Simulation summary

## Bi2MnTe4 (R-3m)
r2SCAN+rVV10 results
max. atomic moment: 4.47 μ_B
saturation magnetisation μ_0M_s: 0.00 T
E(lowest non-FM order) − E(FM): -2 meV per magnetic atom
experimental value: ordered moment = 4.04 μB (for Mn, 10 K, neutron powder diffraction)

## orthorhombic C6H7O2N3 (P2_12_12_1, #19)
r2SCAN+D4 results
crystal density: 1.63 g cm⁻³
decomposition energy (negative if stable): 324 meV/atom

## La5SbTe5 (C2/m)
r2SCAN+rVV10 results
V/N: 37 Å³/atom

## wolframite-type TaScO4
the RPA on the volume (on r2SCAN's orbitals) results
RPA equilibrium volume: 11.59 Å³/atom

## orthorhombic Ta2HfB4 (Immm, #71)
r²SCAN results
V/N: 11 Å³/atom

## L10 PtNi (P4/mmm, #123)
r2SCAN with spin-orbit coupling in second variation results
orbital moment mL of the most magnetic atom calculated with r²SCAN: 0.046 μ_B

## Ga2SnTe (I-42d)
AFQMC on the volume (with the RPA's size correction) results
bulk modulus from auxiliary-field quantum Monte Carlo: 56.1 GPa
V_AFQMC: 29.35 Å³/atom
relative change in cell volume on going from DFT to auxiliary-field QMC: -2.0 %

## hexagonal FeBaO3
r²SCAN results
max. atomic moment: 3.65 μ_B
saturation magnetisation μ_0M_s: 0.62 T
modulus of the electron spin polarization P(EF): 100 %
E(lowest non-FM order) − E(FM): 7 meV per magnetic atom
experimental value: FeBaO3 (cubic perovskite, Pm-3m): saturation moment per atom = 0.7 μB (powder, in a saturating field, magnetisation)

## rhombohedral MnCoN2 (R3m, #160)
r²SCAN results
total magnetic moment per atom: 0.0 μ_B/atom

## rhombohedral WV7 (R-3m, #166)
r²SCAN results
computed E_gap: 0.0 eV

## FeSi-type OsSi (P2_13, #198)
r²SCAN results
ΔEf: -0.4 eV per atom
experimental value: formation enthalpy = -65.2 kJ/mol, or -0.338 eV/atom (298 K)

## orthorhombic NiFe2B (Pnma, #62)
r²SCAN results
V/N: 10 Å³/atom

## orthorhombic Ga6Fe6Zr(001) surface (Immm, #71)
r²SCAN results
surface energy: 1.8 J/m²

## trigonal Bi4GeTe7 (P-3m1, #164)
HSE06 results
remark: without spin-orbit coupling
computed E_gap: 0.9 eV
experimental value: band gap = 0.22 eV (0 K)

## trigonal Ti2MnS6 (P-3m1, #164)
r²SCAN results
G: 22 GPa
Young's modulus: 53 GPa

## tetragonal HgTcTi2 (P4/mmm, #123)
r²SCAN results
ΔEf: -0.4 eV per atom

## cubic AlFe4Zr (F-43m, #216)
r²SCAN results
crystal density: 6.96 g cm⁻³
decomposition energy (negative if stable): 38 meV/atom
atomisation energy per atom: 4.84 eV per atom
density of states at the Fermi level: 0.72 per eV per atom

## orthorhombic ordered Ga0.75Al0.25N (Pmn2_1, #31)
r²SCAN results
crystal density: 5.45 g cm⁻³
decomposition energy (negative if stable): 2 meV/atom
atomisation energy per atom: 4.80 eV per atom

## In2VTe4 (P-3m1)
r2SCAN+rVV10 results
G: 15 GPa
Young's modulus: 39 GPa

## triclinic AlLiSi3O8 (P-1, #2)
r²SCAN results
bulk modulus B: 72 GPa

## tetragonal Ga3Mn2 (P4/m, #83)
PBEsol+DMFT at 600 K with a fixed double counting results
relative DMFT spectral weight of the magnetic ions at the poorer gap edge (taken as 0 for no gap or a gap set by a wide band): 0.00 %
DMFT lasting moment m averaged over the Mn sites: 2.83 μ_B

## Na2TlBi (Fm-3m)
G0W0 from HSE06 with spin-orbit coupling results
signed inversion gap at the G0W0 level (negative when bands are inverted): -0.08 eV
classification margin from one-shot GW: 0.05 eV

## Zr5CuBi3 (P63/mcm), (10-10) surface
r²SCAN results
surface energy: 1.0 J/m²

## ZnGaAlTe4 (I-4)
r²SCAN results
total magnetic moment per atom: 0.0 μ_B/atom